{"formula": "Ca₂PI", "sg": "#166", "xc": "DFT-PBEsol", "hole effective mass m_h* harmonically averaged over directions [m_e]": 0.639, "G_Hill [GPa]": 23.14, "Hill-averaged Young's modulus [GPa]": 57.37, "elastic stiffness c11 [GPa]": 76.11, "elastic stiffness c12 [GPa]": 21.34, "elastic stiffness c13 [GPa]": 20.50}
{"formula": "cuprous mercuric iodide", "sg": "#111", "xc": "PBEsol+D3(BJ)", "calculated energy band gap [eV]": 0.4, "measured": "Cu2HgI4 (I-42m): band gap 1.96 eV (film, optical measurement)"}
{"formula": "K2CdCl4", "sg": "I4/mmm", "xc": "DFT-PBEsol", "B_0 [GPa]": 23}
{"formula": "ScInN2", "sg": "R3m", "xc": "DFT-PBE", "mean atomic volume [Å3/atom]": 15}
{"formula": "B2 MgAg", "sg": "Pm-3m", "case": "+4.5% biaxial strain in the (001) plane", "xc": "DFT-PBEsol", "remark": "doubtful: the k-mesh, or the interpolation on it, may be too coarse", "minimum optical phonon frequency ω_min at the Γ point (imaginary modes negative) [cm^-1]": 186.4}
{"formula": "Ba₂LaSbO₆", "sg": "#148", "xc": "DFT-PBEsol", "remark": "without LO-TO splitting", "highest-frequency Γ mode without LO–TO splitting [cm^-1]": 707}
{"formula": "V3CdN", "sg": "Pm-3m", "xc": "PET-OMat-S (machine-learned potential)", "E_form [eV per atom]": -0.4}
{"formula": "YAlN₂", "sg": "#156", "xc": "DFT-PBEsol", "minimum optical phonon frequency ω_min at the Γ point (imaginary modes negative) [cm^-1]": 170.0, "orientationally averaged electronic relative permittivity ε_r,∞": 6.252, "mean long-wavelength refractive index": 2.500, "birefringence (n_e − n_o)": -0.136}